crystal & symmetry & case & method & result & measured \\
\hline
Na3Li & Fm-3m & - & PET-OMAD-S (machine-learned potential) & volume 32 Å3/atom & - \\
CrB-type calcium monosilicide & - & -0.8% biaxial strain parallel to (001) & PBE+D3 & volume 23 Å3/atom & unstrained CaSi (Cmcm): volume 24.22 Å³/atom (diffraction) \\
AlBP2 & P-4m2 & -1.5% biaxial strain parallel to (110) & PBE0@PBE & calculated Eg (direct) 1.917 eV & - \\
WHfC2 & P-6m2 & - & PBEsol & N(E) within ~0.2 eV of EF 0.619 states/eV per atom; average band velocity magnitude at EF 3.292 10⁵ m/s; direction-averaged Drude plasma frequency 4.345 eV; Drude ħω_p (ab-plane component) 4.823 eV; Drude plasma energy ħω_p along the c axis 3.182 eV; direction-averaged ρλ 10.20 10⁻¹⁶ Ω m² & - \\